First-principles data

We ran r2SCAN+U on orthorhombic Dy2NiO4 in Cmce, no. 64 and found that its volume is 12 Å³/atom.
When orthorhombic NaLi2F3 in Cmc2_1, no. 36 is calculated with DFT (r2SCAN), the volume is 11 Å³/atom.
We ran DFT (r2SCAN) on hexagonal LuPdPb in P-62m, no. 189 and found that its volume is 22 Å³/atom.
We ran DFT (r2SCAN) on triclinic LiCaAgC4 in P1, no. 1 and found that its volume is 15 Å³/atom.
When SnVF5 in Ima2 is calculated with r2SCAN+U, the volume is 21 Å³/atom.
We ran DFT (r2SCAN) on tetragonal Mn4PdZn in P4/mmm, no. 123 and found that its volume is 14 Å³/atom.
Measurements on Cr2P2O7 (C2/c) find a volume of 11.83 Å³/atom (140 K, diffraction). We ran r2SCAN+U on monoclinic Cr2P2O7 in C2/m, no. 12 and found that its volume is 12 Å³/atom.
When orthorhombic Li4TiO4 in Cmcm, no. 63 is calculated with DFT (PBE), the volume is 10 Å³/atom.
We ran DFT (r2SCAN) on tetragonal Sc4Rh7Si6 in I4/mmm, no. 139 and found that its volume is 16 Å³/atom.
We ran r2SCAN+rVV10 on KVTeO6 in P3 and found that its volume is 15 Å³/atom.
When orthorhombic K4Ta3O8(OH)2 in Amm2, no. 38 is calculated with DFT (r2SCAN), the volume is 12 Å³/atom.
When orthorhombic EuNbB4 in Cmmm, no. 65 is calculated with DFT (r2SCAN), the volume is 11 Å³/atom.
Experiment gives KSiH3 (Pnma) a volume of 16.26 Å³/atom (diffraction). We ran DFT (PBE) on beta-KSiH3 in Pnma, no. 62 and found that its volume is 16 Å³/atom.
When hexagonal BaZnGa in P6_3/mmc, no. 194 is calculated with DFT (r2SCAN), the volume is 29 Å³/atom.
When tetragonal Na2Hf2Bi2O in I4/mmm, no. 139 is calculated with DFT (r2SCAN), the volume is 23 Å³/atom.
We ran r2SCAN+U on monoclinic GaAl2CrO6 in Cm, no. 8 and found that its volume is 10 Å³/atom.
We ran DFT (r2SCAN) on hexagonal BaRh3Pb2 in P6mm, no. 183 (NM calculation) and found that its volume is 22 Å³/atom.
We ran DFT (r2SCAN) on CsMg2Si2 in I4/mmm and found that its volume is 26 Å³/atom.
When monoclinic Li10Ti3Si2O15 in Cc, no. 9 is calculated with DFT (r2SCAN), the volume is 11 Å³/atom.
As measured, Cs3Cu8Se6 (C2/m) has a volume of 22.98 Å³/atom (diffraction). We ran r2SCAN+rVV10 on Cs3Cu8Se6 in C2/m and found that its volume is 22 Å³/atom.
When monoclinic LiCuSc2S4 in C2/m, no. 12 is calculated with DFT (r2SCAN), the volume is 17 Å³/atom.
When monoclinic LiTaOCl4 in C2/m, no. 12 is calculated with r2SCAN+rVV10, the volume is 21 Å³/atom.
We ran HSEsol on tetragonal Rb2PdBr5 in I4/mmm, no. 139 and found that its volume is 35 Å³/atom.
We ran DFT (r2SCAN) on LaAuSi in P213 and found that its volume is 24 Å³/atom.